1. Ba₃GeTe₄ [P4/mmm, #123]: rSCAN onset of strong absorption (10 per μm) 1.366 eV, reflectance at 589 nm 15.53 %, refractive index at 589 nm 1.945, extinction coefficient at 589 nm 0.733, refractive index at 193 nm 1.673, extinction coefficient at 193 nm 1.771
2. SeOCl₂ [P2₁/m, #11], pressurized to 1.5 GPa: r2SCAN+D3(BJ) onset of strong absorption (10 per μm) 3.532 eV, reflectance at 589 nm 15.47 %, refractive index at 589 nm 2.296, extinction coefficient at 589 nm 0.000, refractive index at 193 nm 1.218, extinction coefficient at 193 nm 0.648
3. Zn₅BeS₄Te₂ [R3, #146]: GW (G0W0@r2SCAN) onset of strong absorption (10 per μm) 4.205 eV, reflectance at 589 nm 18.94 %, refractive index at 589 nm 2.541, extinction coefficient at 589 nm 0.000, refractive index at 193 nm 2.928, extinction coefficient at 193 nm 1.982
4. rock salt magnesium telluride, uniaxial strain ∥ [001]: -0.5%: M11 onset of strong absorption (10 per μm) 8.121 eV, reflectance at 589 nm 12.90 %, refractive index at 589 nm 2.121, extinction coefficient at 589 nm 0.000, refractive index at 193 nm 2.546, extinction coefficient at 193 nm 0.000
5. Ag₃P₁₁ [Cm, #8]: hybrid DFT (HSE06) onset of strong absorption (10 per μm) 2.393 eV, reflectance at 589 nm 34.23 %, refractive index at 589 nm 3.815, extinction coefficient at 589 nm 0.137, refractive index at 193 nm 1.937, extinction coefficient at 193 nm 2.294
6. ScB3N4 [P-43m], P-42m order: OFR2 onset of strong absorption (10 per μm) 3.729 eV, reflectance at 589 nm 20.49 %, refractive index at 589 nm 2.654, extinction coefficient at 589 nm 0.000, refractive index at 193 nm 2.466
7. CuPN₂ [I4̄2d, #122], +2.4% biaxial strain parallel to (001), zero out-of-plane strain: DFT (r2SCAN) onset of strong absorption (10 per μm) 3.390 eV, reflectance at 589 nm 19.17 %, refractive index at 589 nm 2.557, extinction coefficient at 589 nm 0.000, refractive index at 193 nm 2.275, extinction coefficient at 193 nm 0.772
8. ScAg2InS4 [P2/m]: hybrid DFT (HSE06) onset of strong absorption (10 per μm) 3.485 eV, reflectance at 589 nm 18.71 %, refractive index at 589 nm 2.525, extinction coefficient at 589 nm 0.000, refractive index at 193 nm 2.296, extinction coefficient at 193 nm 1.705
9. RbAs₄N₃O₆ [P6/mmm, #191], keeping the KAs₄N₃O₆ lattice: rev-vdW-DF2 onset of strong absorption (10 per μm) 3.749 eV, reflectance at 589 nm 13.36 %, refractive index at 589 nm 2.152, extinction coefficient at 589 nm 0.000, refractive index at 193 nm 1.917, extinction coefficient at 193 nm 1.523
10. tetragonal SrSnO3 [I4/mcm]: revM06 onset of strong absorption (10 per μm) 6.593 eV, reflectance at 589 nm 7.802 %, refractive index at 589 nm 1.775, extinction coefficient at 589 nm 0.000, refractive index at 193 nm 2.110, extinction coefficient at 193 nm 0.092
11. Zn₅MgS₆ [C222, #21], uniaxial strain ∥ [001]: -2%: evGW0@PBEsol onset of strong absorption (10 per μm) 5.013 eV, reflectance at 589 nm 15.12 %, refractive index at 589 nm 2.273, extinction coefficient at 589 nm 0.000, refractive index at 193 nm 2.985, extinction coefficient at 193 nm 0.838
12. Na₂Se₅ [C2/m, #12], +0.75% shear deformation between [001] and [010]: GW (G0W0@HSE06) onset of strong absorption (10 per μm) 2.209 eV, reflectance at 589 nm 34.81 %, refractive index at 589 nm 3.852, extinction coefficient at 589 nm 0.307, refractive index at 193 nm 1.486, extinction coefficient at 193 nm 1.521
13. Al₂B₆N₅P₃ [P3m1, #156], uniaxial strain ∥ [11̄00]: +1%: TM onset of strong absorption (10 per μm) 3.384 eV, reflectance at 589 nm 23.25 %, refractive index at 589 nm 2.862, extinction coefficient at 589 nm 0.031, refractive index at 193 nm 3.061, extinction coefficient at 193 nm 1.552
14. ScLaOTe₂ [P4/nmm, #129]: TASK onset of strong absorption (10 per μm) 2.118 eV, reflectance at 589 nm 29.15 %, refractive index at 589 nm 3.279, extinction coefficient at 589 nm 0.449, refractive index at 193 nm 1.873, extinction coefficient at 193 nm 1.323
15. ordered RbTe₀.₇₅Se₀.₂₅ [Pm, #6]: revTPSS onset of strong absorption (10 per μm) 1.772 eV, reflectance at 589 nm 27.96 %, refractive index at 589 nm 2.442, extinction coefficient at 589 nm 1.308, refractive index at 193 nm 1.448, extinction coefficient at 193 nm 1.473
16. PdK₂F₃Cl [Amm2, #38]: hybrid DFT (HSE06) onset of strong absorption (10 per μm) 6.004 eV, reflectance at 589 nm 4.999 %, refractive index at 589 nm 1.576, extinction coefficient at 589 nm 0.000, extinction coefficient at 193 nm 1.086
17. AgY₅Se₈ [I4̄, #82], +3.38% shear deformation between [001] and [100]: hybrid DFT (HSE06) onset of strong absorption (10 per μm) 2.962 eV, reflectance at 589 nm 26.88 %, refractive index at 589 nm 3.154, extinction coefficient at 589 nm 0.000, refractive index at 193 nm 1.952, extinction coefficient at 193 nm 1.992
18. GeZrF6 [Cmme]: DFT (r2SCAN) onset of strong absorption (10 per μm) 5.754 eV, reflectance at 589 nm 7.019 %, refractive index at 589 nm 1.721, extinction coefficient at 589 nm 0.000, refractive index at 193 nm 2.388, extinction coefficient at 193 nm 1.148
19. TaBaSbO₆ [P312, #149]: DFT (r2SCAN) onset of strong absorption (10 per μm) 4.545 eV, reflectance at 589 nm 10.76 %, refractive index at 589 nm 1.976, extinction coefficient at 589 nm 0.000, refractive index at 193 nm 1.885, extinction coefficient at 193 nm 0.801
20. 4H-germanium: hybrid DFT (HSE06) onset of strong absorption (10 per μm) 2.049 eV, reflectance at 589 nm 43.50 %, refractive index at 589 nm 4.806, extinction coefficient at 589 nm 0.559, refractive index at 193 nm 1.190, extinction coefficient at 193 nm 2.889; vs lab value: Ge (diamond, Fd-3m): refractive index 4 (300 K)
21. N [Pa-3]: rev-vdW-DF2 onset of strong absorption (10 per μm) 8.471 eV, reflectance at 589 nm 3.036 %, refractive index at 589 nm 1.422, extinction coefficient at 589 nm 0.000, refractive index at 193 nm 1.597, extinction coefficient at 193 nm 0.000; vs lab value: N2 (Pa-3): refractive index 1.252 (film, at 670 nm, 19 K, two-angle laser interferometry)
22. HfSn₃S₃Se₅ [P3m1, #156], -2% (0001) biaxial strain: r2SCANh onset of strong absorption (10 per μm) 2.597 eV, reflectance at 589 nm 28.30 %, refractive index at 589 nm 3.272, extinction coefficient at 589 nm 0.058, refractive index at 193 nm 2.598, extinction coefficient at 193 nm 2.318
23. Bi₂TeO₆ [Cmce, #64], pressurized to 3 GPa: DFT (PBEsol) onset of strong absorption (10 per μm) 2.641 eV, reflectance at 589 nm 22.20 %, refractive index at 589 nm 2.781, extinction coefficient at 589 nm 0.046, refractive index at 193 nm 2.529, extinction coefficient at 193 nm 1.408
24. Sn3P4 [P-43m], +1.6% biaxial strain in the (111) plane, other dimensions held: DFT (PBEsol) onset of strong absorption (10 per μm) 1.435 eV, reflectance at 589 nm 47.27 %, refractive index at 589 nm 4.620, extinction coefficient at 589 nm 1.862, refractive index at 193 nm 0.948, extinction coefficient at 193 nm 2.392
25. ordered Cs₀.₅Rb₀.₅LaO₂ [P6̄m2, #187], uniaxial [11̄00] strain of -3%, laterally clamped: hybrid DFT (HSE06) onset of strong absorption (10 per μm) 5.664 eV, reflectance at 589 nm 9.509 %, refractive index at 589 nm 1.892, extinction coefficient at 589 nm 0.000, refractive index at 193 nm 2.268, extinction coefficient at 193 nm 0.349
26. CdGe₂Br₆ [C2/m, #12], keeping the PbGe₂Br₆ lattice: hybrid DFT (HSE06) onset of strong absorption (10 per μm) 4.058 eV, reflectance at 589 nm 15.85 %, refractive index at 589 nm 2.323, extinction coefficient at 589 nm 0.000, refractive index at 193 nm 1.902, extinction coefficient at 193 nm 2.106
27. Mg2Ge5ZnO8 [P4mm]: r2SCAN+rVV10 onset of strong absorption (10 per μm) 3.053 eV, reflectance at 589 nm 20.73 %, refractive index at 589 nm 2.666, refractive index at 193 nm 1.714, extinction coefficient at 193 nm 1.187
28. CuAu-ordered copper indium sulfide, -1.6% (001) biaxial strain: GW (G0W0@HSE06) onset of strong absorption (10 per μm) 2.465 eV, reflectance at 589 nm 23.29 %, refractive index at 589 nm 2.821, extinction coefficient at 589 nm 0.331, refractive index at 193 nm 2.518, extinction coefficient at 193 nm 1.416; vs lab value: unstrained CuInS2 (chalcopyrite, I-42d): refractive index 2.6
29. Mg2ZrTiO6 [R3], +1% biaxial strain in the (11-20) plane: DFT (r2SCAN) onset of strong absorption (10 per μm) 4.198 eV, reflectance at 589 nm 13.93 %, refractive index at 589 nm 2.191, extinction coefficient at 589 nm 0.000, refractive index at 193 nm 2.299, extinction coefficient at 193 nm 1.111
30. ordered Cd₀.₂₅Zn₀.₇₅O [P4̄m2, #115]: PBE0 onset of strong absorption (10 per μm) 2.658 eV, reflectance at 589 nm 12.76 %, refractive index at 589 nm 2.111, extinction coefficient at 589 nm 0.000, refractive index at 193 nm 1.844, extinction coefficient at 193 nm 0.388
31. Be3ZnS3Te [Pm]: DFT (r2SCAN) onset of strong absorption (10 per μm) 4.080 eV, reflectance at 589 nm 19.83 %, refractive index at 589 nm 2.606, extinction coefficient at 589 nm 0.003, refractive index at 193 nm 3.379, extinction coefficient at 193 nm 2.177
32. carbon disulfide (CS₂) [Cmce, #64], pressurized to 1 GPa: r2SCAN+D3(BJ) onset of strong absorption (10 per μm) 3.193 eV, reflectance at 589 nm 19.47 %, refractive index at 589 nm 2.579, extinction coefficient at 589 nm 0.000, refractive index at 193 nm 1.232, extinction coefficient at 193 nm 0.102